First-principles data

When Mo5Ta3 [P2/m] is calculated with DFT-r2SCAN, the average volume per atom is 16 Å^3/atom. We ran DFT-r2SCAN on PdPtCuAl [F-43m] and found that its average volume per atom is 14 Å^3/atom. We ran DFT-r2SCAN on Y3Pt4Ga4 [Immm] and found that its average volume per atom is 19 Å^3/atom. We ran DFT-r2SCAN on Cu2CeTl2S4 [C2/m] and found that its average volume per atom is 23 Å^3/atom. We ran r²SCAN+rVV10 on TcK2I6 [P21/c] and found that its average volume per atom is 38 Å^3/atom. As measured, TcK2I6 (P21/c) has a volume of 38.60 Å³/atom (diffraction). We ran DFT-r2SCAN on Al3ZnSc6 [P21/m] and found that its average volume per atom is 20 Å^3/atom. We ran DFT-r2SCAN on NiCo2La2 [C2/m] and found that its average volume per atom is 20 Å^3/atom. When Li3MnTi2S6 [C2/m] is calculated with DFT-r2SCAN, the average volume per atom is 17 Å^3/atom.